Simulation summary

Task: estimate the r2SCAN+D3(BJ) result for HfPt2Se6 (P-3m1) (at 8 GPa).
Answer: lowest Γ-point phonon frequency excluding acoustic modes (imaginary reported as negative) 40.97 1/cm

Task: estimate the rev-vdW-DF2 result for In2Al2PAs3 (P-4m2) (+1% biaxial strain in the (110) plane).
Answer: mean atomic volume 25.9 Å³ per atom

Task: estimate the PBEsol result for Sr2Ta2O7 (Cmcm) (at 20 GPa).
Answer: mean atomic volume 12.0 Å³ per atom
When Sr2Ta2O7 (Cmc21) at ambient pressure is measured, the volume is 13.84 Å³/atom (diffraction).

Task: estimate the optPBE-vdW result for Ti<sub>2</sub>AlSn (I-4m2).
Answer: lowest Γ-point phonon frequency excluding acoustic modes (imaginary reported as negative) 134.7 1/cm

Task: estimate the MACE-MPA-0 (machine-learned potential) result for ordered Mg<sub>0.5</sub>Hg<sub>0.5</sub>Te (Amm2).
Answer: mean atomic volume 36.5 Å³ per atom

Q: What does rVV10 give for Sn2Sb2Te5 (P-3m1)?
A: The bulk elastic modulus is 37 GPa.

Task: estimate the SevenNet-0 (machine-learned potential) result for Nb<sub>4</sub>CuIn (I422).
Answer: elastic stiffness constant C<sub>44</sub> 41.86 GPa, ν<sub>VRH</sub> 0.411, longitudinal sound velocity v<sub>l</sub> (polycrystalline) 4.963 km s⁻¹, isotropic aggregate V<sub>S</sub> 1.924 km s⁻¹ and Debye temperature from elastic constants 249.1 K

Task: estimate the PET-OMAD-S (machine-learned potential) result for ordered CaS<sub>0.5</sub>Te<sub>0.5</sub> (R-3m).
Answer: elastic stiffness constant C<sub>44</sub> 39.85 GPa, ν<sub>VRH</sub> 0.231, longitudinal sound velocity v<sub>l</sub> (polycrystalline) 4.948 km s⁻¹, isotropic aggregate V<sub>S</sub> 2.926 km s⁻¹ and Debye temperature from elastic constants 324.0 K

Q: What does r²SCAN give for HfTiCN (R3m)?
A: The density is 9.548 g/cm^3, the average nearest-neighbor distance ⟨d<sub>NN</sub>⟩ is 2.203 angstrom, the a-axis lattice constant is 3.146 angstrom, the lattice parameter c is 15.36 angstrom and the Hf-site bond length averaged over the 6 nearest neighbours is 2.253 angstrom.

Task: estimate the rMS-RPBEl result for SnGe<sub>4</sub>Si (Imm2) (1.5 GPa) (remark: doubtful: the gap is so narrow that the bands may be crossed or inverted).
Answer: computed direct band gap 0.156 eV

Task: estimate the PBEsol result for Ca<sub>2</sub>VAsO<sub>7</sub> (Cm).
Answer: mean atomic volume 14.4 Å³ per atom

Q: What does GFN1-xTB (tight binding) give for B<sub>3</sub>NP<sub>2</sub> (Imm2) (+1.2% [001] uniaxial strain)?
A: The strain energy per atom is 1.468 meV per atom and the longitudinal stress in uniaxial tension (+) or compression (−) is 4.041 GPa.

Q: What does r²SCAN give for Fr<sub>2</sub>K<sub>3</sub>I<sub>2</sub>Br<sub>3</sub> (C2/m)?
A: The static k value is 5.7.

Task: estimate the PBEsol result for cubic zinc telluride.
Answer: mean atomic volume 27.9 Å³ per atom
When it is measured, the volume is 28.22 Å³/atom (diffraction).

Task: estimate the HSE06 result for orthorhombic B19 nitinol (remark: without LO-TO splitting).
Answer: ω<sub>max</sub>(Γ) 275 1/cm

Task: estimate the DD-RSH-CAM result for BaGa<sub>2</sub>B<sub>2</sub>O<sub>7</sub> (R32) (in the unit cell of SrGa<sub>2</sub>B<sub>2</sub>O<sub>7</sub>).
Answer: computed direct band gap 8.710 eV

Q: What does PET-OMat-S (machine-learned potential) give for Ni<sub>2</sub>PdCu<sub>3</sub>P<sub>6</sub> (R-3)?
A: The formation energy per atom is -0.15 eV atom⁻¹.

Task: estimate the TASK result for LaBN<sub>2</sub> (R-3m) (biaxially strained by -2.25% in the (10-10) plane).
Answer: computed direct band gap 4.572 eV

Task: estimate the MACE-MPA-0 (machine-learned potential) result for Cu<sub>2</sub>HgSnS<sub>4</sub> (I-42m) (biaxially strained by -1.5% in the (001) plane).
Answer: lowest Γ-point phonon frequency excluding acoustic modes (imaginary reported as negative) 46.20 1/cm

Task: estimate the HSE06 result for TiSi<sub>2</sub>C<sub>3</sub> (P6<sub>3</sub>mc) (+3% [0001] uniaxial strain).
Answer: computed direct band gap 2.183 eV

Q: What does TASK give for MgCd<sub>2</sub>S<sub>2</sub>Te (P3m1) (+4.5% biaxial strain in (0001), no Poisson relaxation)?
A: The computed direct band gap is 1.719 eV.

Q: What does LDA give for K<sub>4</sub>HClBr<sub>2</sub> (P2/m)?
A: The mean atomic volume is 28.5 Å³ per atom.

Task: estimate the PBEsol result for SrCd<sub>3</sub>Ga (I4mm).
Answer: formation energy per atom -0.30 eV atom⁻¹

Task: estimate the PBEsol result for antimony telluride (P2<sub>1</sub>/m) (remark: without LO-TO splitting).
Answer: ω<sub>max</sub>(Γ) 169 1/cm
Measurements on Sb2Te3 (rhombohedral) find a highest zone-centre phonon of 165 cm⁻¹ (A1g mode).

Q: What does r2SCAN+D3(BJ) give for VSnS<sub>3</sub>Se (Pm)?
A: The formation energy per atom is -0.70 eV atom⁻¹.

Q: What does r²SCAN give for yttrium oxyselenide (P-3m1) (biaxially strained by +2.4% in the (0001) plane)?
A: The strain energy per atom is 12.87 meV per atom and the ⟨σ<sub>∥</sub>⟩ (tension positive) is 4.872 GPa.

Q: What does r2SCAN+SOC give for SrRuO3 (I4/mcm) (+1% uniaxial strain along [001])?
A: The magnetic moment is 0.40 μ_B/atom.
When unstrained SrRuO3 (orthorhombic perovskite, Pnma) is measured, the saturation moment per atom is 0.32 μB (single crystal, magnetization).

Task: estimate the PBEsol result for CdHgZn4Te6 (P3m1).
Answer: formation energy per atom -0.33 eV atom⁻¹

Q: What does PBEsol give for Sc<sub>2</sub>MnNi<sub>2</sub>Sn (P-3m1) (in the unit cell of Sc<sub>2</sub>MnRu<sub>2</sub>Sn)?
A: The magnetic moment is 0.60 μ_B/atom.

Q: What does PBEsol give for ordered Hf<sub>1.5</sub>Zr<sub>0.5</sub>S (P-3m1)?
A: The isotropic aggregate V<sub>S</sub> is 2.374 km s⁻¹ and the Debye temperature from elastic constants is 296.6 K.

Q: What does PBEsol give for VTiSi (I4/mmm)?
A: The elastic stiffness constant C<sub>33</sub> is 324.2 GPa, the elastic stiffness constant C<sub>44</sub> is 70.64 GPa, the ħω_p,ab is 4.051 eV, the ρ × λ (directional average) is 10.65 10⁻¹⁶ Ω m², the in-plane ρ<sub>0</sub> × λ (⊥ c) is 9.198 10⁻¹⁶ Ω m² and the bulk resistivity × MFP, c direction is 15.55 10⁻¹⁶ Ω m².

Q: What does PBEsol give for Cd3HgSe4 (P-43m)?
A: The mean atomic volume is 28.3 Å³ per atom.